[DFT (PBEsol)] Zn2STe (P3m1), ε_biax = -1% in the (0001) plane: elastic modulus C33 = 126.8 GPa, elastic modulus C44 = 21.22 GPa, elastic strain energy = 2.321 meV per atom, average in-plane stress (σ_xx + σ_yy)/2 (tensile > 0) = -1.232 GPa, Voigt-Reuss-Hill Poisson ratio ν_VRH = 0.316, aggregate compressional wave velocity V_P = 4.385 km s⁻¹
[DFT (PBEsol)] antifluorite disodium selenide, under biaxial strain of +2% in the (110) plane, other dimensions fixed: average nearest-neighbor distance ⟨d_NN⟩ = 2.961 Å, shortest bond length from Se to its first coordination sphere = 2.961 Å, longest Se–neighbour distance in the first coordination sphere = 2.990 Å
[GFN1-xTB (tight binding)] Al2GaP2As (I-4m2): lowest optical-branch frequency at the BZ center (negative for an imaginary mode) = 77.60 cm⁻¹
[rigid-ion Morse (force field)] magnesia (Fm-3m), ε_biax = +1% in the (111) plane: volume = 9.7 Å³ per atom [observed: unstrained MgO (Fm-3m): volume 9.34 Å³/atom (300 K, diffraction)]
[GFN1-xTB (tight binding)] zinc blende SiGe (F-43m), ε_biax = -1.5% in the (001) plane: volume = 22.8 Å³ per atom
[DFT (PBEsol)] In2PSb (R3m): bulk modulus = 51 GPa
[PET-OMat-S (machine-learned potential)] AlCu2Ni (F-43m) (remark: without LO-TO splitting): top zone-centre optical mode = 303 cm⁻¹
[DFT (PBEsol)] wurtzite zinc(II) sulfide, +0.5% uniaxial strain parallel to [0001] (remark: without LO-TO splitting): top zone-centre optical mode = 336 cm⁻¹ [observed: unstrained ZnS (F-43m): highest zone-centre phonon 277 cm⁻¹ (Raman scattering at room temperature)]